Calculated properties

At the HSEsol+SOC level, Zr<sub>3</sub>AgAu<sub>5</sub>Al<sub>3</sub> [Imm2, orthorhombic] shows an atomic volume of 18 Å³/atom.

According to DFT-PBEsol, V<sub>6</sub>PtIn [Pm-3, cubic] (remark: without LO-TO splitting) has an ω<sub>max</sub>(Γ) of 301 1/cm.

According to DFT-r2SCAN, KNaCuAs [Ama2] has an electron effective mass m* of 0.53 m0.

According to DFT-HSE06, CaLaCoGa [F-43m, cubic] (remark: not the ground state) has a compression modulus of 47 GPa.

At the DFT-r2SCAN level, AgSr<sub>2</sub>Br<sub>5</sub> [C2/c, monoclinic] shows an atomic volume of 30 Å³/atom.

According to PET-OMAD-S (machine-learned potential), palladinite (palladium oxide) has an atomic volume of 12 Å³/atom. Experimentally, it has a volume of 12.23 Å³/atom (diffraction).

According to DFT-r2SCAN, SrThBr<sub>6</sub> [R-3, rhombohedral] (cell parameters taken from SrThCl<sub>6</sub>) has a mean nearest-neighbour distance of 2.831 Å and an average distance from the Br site to its 2 nearest neighbors of 2.889 Å.

At the DFT-r2SCAN level, SrLaAsS [R3m, rhombohedral] (strained +1.8% in shear between [11-20] and [0001]) shows a mean nearest-neighbour distance of 3.020 Å, a shortest La–neighbor distance in the first coordination shell of 2.985 Å and a longest La bond length in the first coordination shell of 3.084 Å.

At the DFT-r2SCAN level, Sr<sub>2</sub>AsCl [R-3m, rhombohedral] shows an electron effective mass m* of 0.46 m0.

At the DFT-PBEsol level, CaPdTe [F-43m] shows a longitudinal wave velocity of the polycrystalline aggregate of 4.234 km s⁻¹, a v<sub>t</sub> (polycrystal) of 2.269 km s⁻¹ and a θ<sub>D</sub> from elastic constants of 262.6 K.

At the AM05 level, NaHClBr [Cm, monoclinic] (remark: without LO-TO splitting) shows an ω<sub>max</sub>(Γ) of 1331 1/cm.

According to DFT-HSE06, Ba<sub>5</sub>Sb<sub>2</sub>OS [P4/mmm, tetragonal] (remark: without LO-TO splitting) has an ω<sub>max</sub>(Γ) of 261 1/cm.

At the DFT-r2SCAN level, ordered SrSe<sub>0.8</sub>Te<sub>0.2</sub> [Immm, orthorhombic] ([001] axis strained by +3.6%, remaining dimensions unchanged) shows a mean nearest-neighbour distance of 3.180 Å, a shortest Te–neighbor distance in the first coordination shell of 3.189 Å and a longest Te bond length in the first coordination shell of 3.355 Å.

At the DFT-r2SCAN level, ordered Sn<sub>0.25</sub>Ge<sub>0.75</sub>O<sub>2</sub> [P2/m, monoclinic] shows an atomic volume of 10 Å³/atom.

According to r²SCAN+SOC, BaZn<sub>2</sub>SiSn [I4mm, tetragonal] (cell parameters taken from BaZn<sub>2</sub>AlSn) has a density of states within about 0.2 eV of the Fermi energy of 0.209 states/eV per atom.

At the GLLB-SC level, sinoite (disilicon dinitride oxide) ([001] axis strained uniaxially by -1%) shows a theoretical minimum direct band gap of 8.232 eV.

At the DFT-r2SCAN level, Ta<sub>4</sub>Ga<sub>2</sub>CN [P-3m1, trigonal] shows a density of states within about 0.2 eV of the Fermi energy of 0.297 states/eV per atom.

At the WC level, YScO<sub>2</sub>S [P4mm, tetragonal] shows an atomic volume of 17 Å³/atom.

At the evGW0@r²SCAN level, WSSe [P-3m1, trigonal] (-2.4% (0001) biaxial strain) shows a theoretical minimum direct band gap of 2.660 eV. When WSSe (alloy, P63/mmc) is measured, the optical gap is 1.77 eV (1 layer, micro-photoluminescence peak).

At the DFT-PBEsol level, GeS2 [P3121] (-0.75% biaxial strain in the (0001) plane) (remark: without LO-TO splitting) shows an ω<sub>max</sub>(Γ) of 396 1/cm.

At the DFT-PBEsol level, RbLa<sub>2</sub>TlSe<sub>4</sub> [P-6m2, hexagonal] shows a theoretical minimum direct band gap of 2.297 eV.

At the ωB97X level, chalcopyrite zinc tin nitride (pressurized to 7.5 GPa) shows a theoretical energy gap of 6.1 eV.

At the PET-OMAD-S (machine-learned potential) level, ordered AlP<sub>0.8</sub>As<sub>0.2</sub> [I-4m2, tetragonal] ([100] axis strained uniaxially by -1.2%) shows an atomic volume of 21 Å³/atom.

According to DFT-HSE06, AgCu<sub>2</sub>Sn<sub>2</sub> [P-6m2, hexagonal] has a formation enthalpy of 0.2 eV atom⁻¹.

According to PET-MAD-S 1.6 (machine-learned potential), ordered HgS<sub>0.75</sub>Se<sub>0.25</sub> [P3m1, trigonal] has a G<sub>H</sub> of 12.71 GPa, a modulus of elasticity (Hill average) of 35.23 GPa, a C11 of 69.29 GPa, a C12 of 45.64 GPa, a C13 of 38.39 GPa and a C33 of 81.11 GPa.

According to DFT-r2SCAN, Mg<sub>4</sub>GeSe<sub>5</sub> [I4/m, tetragonal] (+1% (001) biaxial strain) has an energy difference ΔE with respect to the unstrained lattice of 1.886 meV/atom and a mean in-plane stress σ<sub>∥</sub> (positive = tensile) of 1.399 GPa.

At the DFT-HSE06 level, TaNbMoSi6 [P2] shows a density of states within about 0.2 eV of the Fermi energy of 0.194 states/eV per atom.

At the rVV10 level, Mo<sub>3</sub>S<sub>2</sub>Se<sub>3</sub>Te [Cm, monoclinic] shows a hole eff. mass (directional harmonic avg.) of 0.977 m0.

At the DFT-r2SCAN level, ordered Mg<sub>0.25</sub>Hg<sub>0.25</sub>Zn<sub>0.5</sub>S [R3m, rhombohedral] (+2.4% (0001) biaxial strain) shows an energy difference ΔE with respect to the unstrained lattice of 8.930 meV/atom and a mean in-plane stress σ<sub>∥</sub> (positive = tensile) of 2.663 GPa.

At the SCAN level, Al<sub>5</sub>N<sub>2</sub>P<sub>3</sub> [R3m, rhombohedral] ([11-20] axis strained uniaxially by -1.6%) (remark: doubtful: the gap is so narrow that the bands may be crossed or inverted) shows a theoretical minimum direct band gap of 0.088 eV.

At the DFT-PBEsol level, Ti<sub>2</sub>MoPd [P4/mmm, tetragonal] shows a density of states within about 0.2 eV of the Fermi energy of 0.683 states/eV per atom, an average band velocity magnitude at E<sub>F</sub> of 3.249 10⁵ m/s, a G<sub>H</sub> of 52.23 GPa, a modulus of elasticity (Hill average) of 142.8 GPa, a C11 of 268.0 GPa and a C12 of 157.1 GPa.

At the DFT-r2SCAN level, Mn<sub>2</sub>Pd<sub>3</sub>Cu [P4/mmm, tetragonal] (remark: doubtful: it relaxed to a cell whose proportions differ from the given one's by over 8%) shows a net magnetic moment μ of 0.0 Bohr magnetons per atom.